GFN1-xTB (tight binding) gives SbB3N4 (Imm2) (remark: without LO-TO splitting) a highest-frequency Γ mode without LO–TO splitting of 1600 cm⁻¹.
PBE+D3(BJ) predicts that trigonal RbAgI2 (P-3m1) (remark: without LO-TO splitting) has a highest-frequency Γ mode without LO–TO splitting of 102 cm⁻¹.
Stillinger-Weber (force field) gives rhombohedral ordered Cd0.8Hg0.2Se (R3m) (remark: without LO-TO splitting) a highest-frequency Γ mode without LO–TO splitting of 258 cm⁻¹.
DFT-PBEsol gives monoclinic SnSi2O6 (C2) (uniaxially strained by -3% along [100]) (remark: without LO-TO splitting) a highest-frequency Γ mode without LO–TO splitting of 1056 cm⁻¹.
DFT (LDA) gives trigonal MnCl2 (manganous chloride) (P-3m1) (remark: not the ground state; without LO-TO splitting) a highest-frequency Γ mode without LO–TO splitting of 265 cm⁻¹. Measurements on MnCl2 (R-3m) find a highest zone-centre phonon of 234.5 cm⁻¹ (298 K, A1g mode, Raman).
DFT-PBE predicts that tetragonal Cu2PF (P-4m2) (remark: without LO-TO splitting) has a highest-frequency Γ mode without LO–TO splitting of 396 cm⁻¹.
DFT (r2SCAN) gives cubic Cs3AlF6 (Fm-3m) (-1% uniaxial strain along [111]) (remark: without LO-TO splitting) a highest-frequency Γ mode without LO–TO splitting of 566 cm⁻¹.
PET-MAD-S 1.6 (machine-learned potential) gives xenotime yttrium(III) phosphate (I41/amd) (remark: without LO-TO splitting) a highest-frequency Γ mode without LO–TO splitting of 1016 cm⁻¹. Experimentally, YPO4 (I41/amd) has a highest zone-centre phonon of 1058 cm⁻¹ (Raman).
MACE-MPA-0 (machine-learned potential) gives trigonal AgInOS (P3m1) (remark: doubtful: it relaxed to a cell whose proportions differ from the given one's by over 8%; without LO-TO splitting) a highest-frequency Γ mode without LO–TO splitting of 324 cm⁻¹.
SevenNet-l3i5 (machine-learned potential) predicts that tetragonal FeAu2Ni (P4/mmm) (remark: doubtful: it relaxed to a cell whose proportions differ from the given one's by over 8%; without LO-TO splitting) has a highest-frequency Γ mode without LO–TO splitting of 193 cm⁻¹.
MACE-MPA-0 (machine-learned potential) predicts that tetragonal K3Ru2OBr10 (I4/mmm) (remark: without LO-TO splitting) has a highest-frequency Γ mode without LO–TO splitting of 870 cm⁻¹.
PET-MAD-S 1.6 (machine-learned potential) gives monoclinic V6CN5 (P2/m) (remark: without LO-TO splitting) a highest-frequency Γ mode without LO–TO splitting of 722 cm⁻¹.
GFN1-xTB (tight binding) gives rhombohedral Nb3ReS8 (R3m) (remark: without LO-TO splitting) a highest-frequency Γ mode without LO–TO splitting of 374 cm⁻¹.
PET-OMat-S (machine-learned potential) gives trigonal ordered Sn0.5Ge0.25Si0.25 (P3m1) (remark: without LO-TO splitting) a highest-frequency Γ mode without LO–TO splitting of 321 cm⁻¹.
SevenNet-0+D3(BJ) (machine-learned potential) gives orthorhombic InAlAsSb (Pmm2) (biaxial ε∥ = +1.5%, (100) plane) (remark: without LO-TO splitting) a highest-frequency Γ mode without LO–TO splitting of 310 cm⁻¹.
DFT-PBE gives orthorhombic PtCoSi2 (Pmc21) (remark: without LO-TO splitting) a highest-frequency Γ mode without LO–TO splitting of 425 cm⁻¹.
PET-OMAD-S (machine-learned potential) predicts that chalcopyrite CGSe (I-42d) (biaxial ε∥ = -0.8%, (001) plane) (remark: without LO-TO splitting) has a highest-frequency Γ mode without LO–TO splitting of 242 cm⁻¹. Experimentally, unstrained CuGaSe2 (chalcopyrite, I-42d) has a highest zone-centre phonon of 273 cm⁻¹ (single crystal, E mode, Raman).
rigid-ion Morse (force field) gives α-dilithium oxide (remark: without LO-TO splitting) a highest-frequency Γ mode without LO–TO splitting of 561 cm⁻¹. Experimentally, it has a highest zone-centre phonon of 520 cm⁻¹ (antifluorite, powder, Raman spectroscopy).
r²SCAN+rVV10 gives trigonal ordered HfS0.5Se1.5 (P3m1) (biaxial ε∥ = -1%, (0001) plane) (remark: without LO-TO splitting) a highest-frequency Γ mode without LO–TO splitting of 314 cm⁻¹.
optB88-vdW predicts that tetragonal Al3Sb2Bi (I-4m2) (remark: without LO-TO splitting) has a highest-frequency Γ mode without LO–TO splitting of 319 cm⁻¹.
GFN1-xTB (tight binding) gives InAlPAs (P3m1) (remark: without LO-TO splitting) a highest-frequency Γ mode without LO–TO splitting of 409 cm⁻¹.
DFT-PBEsol gives wurtzite aluminium arsenide (remark: without LO-TO splitting) a highest-frequency Γ mode without LO–TO splitting of 357 cm⁻¹. Measurements on AlAs (zinc blende, F-43m) find a highest zone-centre phonon of 363 cm⁻¹ (Raman).
MACE-MPA-0 (machine-learned potential) predicts that tetragonal La2Ag4TlCd (P4/mmm) (remark: without LO-TO splitting) has a highest-frequency Γ mode without LO–TO splitting of 117 cm⁻¹.
SevenNet-0 (machine-learned potential) gives rhombohedral Mn2PCl (R-3m) (remark: not the ground state; without LO-TO splitting) a highest-frequency Γ mode without LO–TO splitting of 312 cm⁻¹.